Computed values

Q: What does r2SCAN meta-GGA give for AuPtLa (P6̄2m)?
A: The cell volume per atom is 22.6 Å³ per atom.

Task: estimate the r2SCAN meta-GGA result for Nb₅N₄ (P321).
Answer: cell volume per atom 11.8 Å³ per atom

Q: What does r2SCAN meta-GGA give for RbInGeCl6 (P-1)?
A: The cell volume per atom is 31.4 Å³ per atom.

Q: What does r²SCAN+U give for Cu5Co13O24 (Cm)?
A: The cell volume per atom is 9.3 Å³ per atom.

Task: estimate the r2SCAN meta-GGA result for FePd3Al4 (R3).
Answer: cell volume per atom 14.1 Å³ per atom

Q: What does r2SCAN meta-GGA give for Zn₃O₂ (P4̄m2)?
A: The cell volume per atom is 14.0 Å³ per atom.

Task: estimate the r²SCAN+rVV10 result for IrTh₂H₃O₂ (Immm).
Answer: cell volume per atom 12.3 Å³ per atom

Task: estimate the r2SCAN meta-GGA result for CuGaAs2Se2 (Cm).
Answer: cell volume per atom 23.8 Å³ per atom

Task: estimate the r2SCAN meta-GGA result for MoVTi₄C₃N₃ (R3m).
Answer: cell volume per atom 9.6 Å³ per atom

Q: What does r²SCAN+rVV10 give for RuBi₂O₇ (P1)?
A: The cell volume per atom is 13.5 Å³ per atom.

Q: What does r2SCAN meta-GGA give for BiPbAlGaMgLi (P1̄)?
A: The cell volume per atom is 24.6 Å³ per atom.

Experiment gives Sn (I41/amd) a volume of 27.05 Å³/atom (diffraction).
Task: estimate the r²SCAN+rVV10 result for Sn (P4̄m2).
Answer: cell volume per atom 33.1 Å³ per atom